Calculated properties

With MACE-MPA-0 (machine-learned potential), we obtain for GeSi2C2Sn (P3m1) an enthalpy of formation of 0.34 eV per atom.

With PBE+D3(BJ), we obtain for rock-salt silver monochloride a calculated max. energy gap near E_F of 1.128 eV and a calculated energy separation between the highest filled and lowest empty states of 1.128 eV. Measurements on AgCl (Fm-3m) find a band gap of 3.25 eV (NaCl-type, single crystal, indirect, optical absorption).

With PET-MAD-S 1.6 (machine-learned potential), we obtain for the neutral indium vacancy (VIn) in AuCu3-type ScIn₃ (supercell of 32 atoms, under scandium-rich conditions) a formation energy E_f of 0.15 eV.

With SevenNet-l3i5 (machine-learned potential), we obtain for Ta₆HgSn (Pm-3) an incompressibility of 186 GPa.

With DFT (PBEsol), we obtain for MgZnSnGeO6 (R3) a G_H of 64.74 GPa, a modulus of elasticity (Hill average) of 170.6 GPa, a c11 of 308.7 GPa, a c12 of 137.7 GPa, a c13 of 79.85 GPa and a c33 of 224.7 GPa.

Calculations on ordered MgZnSn₀.₅Si₀.₅O₄ (Imm2) with vdW-DF-cx (remark: doubtful) yield a direction-averaged hole mass m_h (harmonic mean) of 1.368 m₀.

With vdW-DF-cx, we obtain for GeSiO4 (C2221) a calculated E_g (direct) of 4.458 eV.

With rev-vdW-DF2, we obtain for a bromine substitutional on sulfur (BrS) (site 1 of 3) in ordered MoS₀.₇₅Te₁.₂₅ (Pm) (1 in every 6 substituted) an energy of substitution of 1.36 eV.

Calculations on a germanium substitutional on gallium (GeGa) (site 2 of 3) in ordered In₀.₂₅Ga₀.₇₅N (P3m1) (doped with 8.33% germanium) with DFT (PBEsol) yield a calculated max. energy gap near E_F of 0.314 eV and a calculated energy separation between the highest filled and lowest empty states of 0.000 eV. In experiments on In0.25Ga0.75N (alloy, wurtzite, P63mc), the band gap is 2.71 eV (film, spectroscopic ellipsometry).

With WC, we obtain for a thin film exposing the (0001) face of metallic silver (Ag) (~7 Å thick, outermost Ag replaced by Pd) an electronic DOS in a window of about ±0.2 eV centered on the Fermi energy of 0.930 states/eV per atom.

Calculations on HfSnSe₂Te₂ (Pm) with r2SCAN+D3(BJ) yield an a of 6.616 Å, a unit cell dimension b of 3.830 Å, a cell parameter along the c axis of 6.985 Å, a theoretical density of 6.664 g/cm3, a mean distance to the closest neighbouring atom of 2.732 Å and an interaxial angle β in the conventional cell of 90.53 °.

With DFT (PBE), we obtain for the (100) facet of InGaTe₅ (I-4) (t_film = 4.0 Å) an E_vac − E_CBM of 4.34 eV.

With PET-OMat-S (machine-learned potential), we obtain for the (100) facet of TiCuAl₂ (Imm2) (t_film = 4.1 Å) a surface energy of 1.51 J/m².

Calculations on the (010) facet of PtNiGeSi (P2₁/m) (t_film = 7.1 Å) with DFT (PBEsol) yield a workfunction of 4.82 eV.

Calculations on the (010) surface of Pb3Se2Te (P21/m) (6.6 Å film) with DFT (PBEsol) yield a calculated band gap of 0.48 eV.

With DFT (PBEsol), we obtain for the (110) surface of Fe2CoNi (Pmmm) (6.1 Å film) a mean distance to the closest neighbouring atom of 2.446 Å, a vertical distance between the film's topmost and bottommost nuclei of 4.017 Å and a smallest interatomic separation of 2.444 Å.